At the DFT-PBEsol level, a neutral carbon interstitial defect (C_i) in fcc cobalt (vs. pure elements, 27 atoms/cell) shows a defect formation energy of 0.47 eV.
According to DFT-PBEsol, orthorhombic Si3CSn2(010) in Imm2 (11.8 Å thin film) has a vacuum work function of 4.39 eV.
At the DFT (LDA) level, the (0001) surface of trigonal Te in P3121 (8.0 Å film) shows a vacuum work function of 5.14 eV. When Te (P3121) is measured, the work function is 4.73 eV (thermal work function).
At the PET-OMAD-S (machine-learned potential) level, neutral antisite zinc on the sulfur sublattice (ZnS) (site 4 of 6) in monoclinic ordered Cd0.25Zn0.75S0.75Se0.25 in Cm (vs. pure elements, 32 atoms/cell) shows a defect formation energy of 4.16 eV.
At the HSE06@PBE level, rutile-type silicon dioxide(001) (5.4 Å thin film) shows an EA of 3.07 eV. Measurements on SiO2 (phase not stated) find an electron affinity of 0.9 eV.
At the PBE0 level, monoclinic manganese pyrovanadate in C2/m shows a maximum local spin moment of 3.974 μ_B. When Mn2V2O7 (alpha, triclinic, P-1) is measured, the ordered moment is 5.19 μB (single crystal, for Mn, 4 K, single-crystal neutron diffraction refinement).
At the DFT-r2SCAN level, monoclinic ordered RuGe0.5Si0.5 in P2_1 shows a formation enthalpy of -0.45 eV per atom.
According to DFT-PBE, a chlorine atom occupying a selenium lattice site (ClSe) in trigonal FeCuOSe in P3m1 (dopant: Cl, 11.1%) (remark: not the ground state) has a lattice constant a of 3.479 Å, a lattice parameter c of 5.985 Å, an average nearest-neighbor distance at the 4-coordinate dopant site of 2.533 Å and a ΔV/V (per-atom volumes) of -0.123 %.
According to MACE-MPA-0 (machine-learned potential), tetragonal ScMgSe2I(100) in I-4m2 (4.3 Å thin film) has an E_surf of 0.17 J/m2.
At the DFT-r2SCAN level, cubic magnesia in Fm-3m shows a lattice constant a of 4.195 Å, a calculated density of 3.626 g/cc, an average distance from each atom to its closest neighbor of 2.098 Å and an avg. distance from Mg to its 6 NNs of 2.098 Å. Experimentally, it has a = 4.211 Å (diffraction) and a density of 3.6 g/cm³ (periclase, specific gravity).
According to optB86b-vdW, a (001) film of lead sulphide (≈12 Å thick, Pb → Hg substitution at the outermost Pb sites) has a vacuum work function of 5.68 eV.
At the DFT-PBE level, monoclinic Li4C2SO5 in C2 shows a cell volume per atom of 11.3 Å³/atom.